Computed values

Within HSE06+D3, Cu2InBSe4 in I-4 is found to have a volume of 19.9 Å³ per atom.

GePd$_4$ in Cmmm, no. 65 was studied in r²SCAN, where its volume equals 15.8 Å³ per atom.

CdMgSe$_2$ in Pna2$_1$, no. 33 was studied in r2SCAN+rVV10, where its volume equals 27.1 Å³ per atom.

Within r2SCAN+rVV10, FIn$_{16}$O$_{24}$ in R$\bar{3}$, no. 148 (spin-unpolarized) is found to have a volume of 12.8 Å³ per atom.

Within r²SCAN, BIn$_{32}$ in Pm$\bar{3}$m, no. 221 (spin-unpolarized) is found to have a volume of 25.8 Å³ per atom.

Ge$_2$Te$_3$ in R$\bar{3}$m, no. 166 was studied in r2SCAN+D4, where its volume equals 27.8 Å³ per atom.

Mo$_2$O$_6$Ta in P4$_2$nm, no. 102 was studied in r2SCAN+U, where its volume equals 11.8 Å³ per atom.

Within r²SCAN, 6H-perovskite Ba$_3$Ir$_2$O$_9$Zr is found to have a volume of 13.9 Å³ per atom.

Within r2SCAN+rVV10, SeTeZn$_2$ in P3m1, no. 156 is found to have a volume of 25.3 Å³ per atom.

Within r2SCAN+rVV10, Ca$_3$GeN$_3$ in R$\bar{3}$, no. 148 is found to have a volume of 16.0 Å³ per atom.

Within r²SCAN, β-Zn2P2O7 in C2/m is found to have a volume of 10.8 Å³ per atom. Experimentally, Zn2P2O7 (C2/c) has a volume of 10.96 Å³/atom (diffraction).

Within r²SCAN, MgSe$_3$Zn$_2$ in Cc, no. 9 is found to have a volume of 23.9 Å³ per atom.

Within r2SCAN+U, LiMnTiO4 in P4322 is found to have a volume of 10.6 Å³ per atom.

B$_{31}$ClCo$_{32}$ in Pm, no. 6 (spin-unpolarized) was studied in r²SCAN, where its volume equals 7.7 Å³ per atom.

Sr2Mg2As3 in C2/m was studied in r²SCAN, where its volume equals 26.0 Å³ per atom.

F$_2$GeI$_2$ in C2/c, no. 15 was studied in r2SCAN+rVV10, where its volume equals 27.8 Å³ per atom.

AgBSe$_2$ in Cc, no. 9 was studied in r2SCAN+rVV10, where its volume equals 18.7 Å³ per atom.

Within HSE06, walstromite (BaCa$_2$O$_9$Si$_3$) is found to have a volume of 13.4 Å³ per atom. As measured, it has a volume of 13.27 Å³/atom (diffraction).

Within r2SCAN+rVV10, AgCu$_2$Sc$_3$ in P4/mmm, no. 123 is found to have a volume of 17.7 Å³ per atom.

Ge$_3$N$_5$Sc$_9$ in P$\bar{6}$2m, no. 189 was studied in r²SCAN, where its volume equals 15.0 Å³ per atom.

Within r2SCAN+rVV10, KMgSb in P4/nmm, no. 129 is found to have a volume of 31.4 Å³ per atom. In the lab, KMgSb (P4/nmm) shows a volume of 31.65 Å³/atom (diffraction).

Ba$_2$Cl$_7$Tm in P2$_1$/c, no. 14 was studied in r2SCAN+rVV10, where its volume equals 27.2 Å³ per atom.

Within r²SCAN, Ca$_4$SiZn$_3$ in Pmm2, no. 25 is found to have a volume of 25.7 Å³ per atom.

CsS$_3$Sn in P$\bar{1}$, no. 2 was studied in r2SCAN+rVV10, where its volume equals 30.2 Å³ per atom.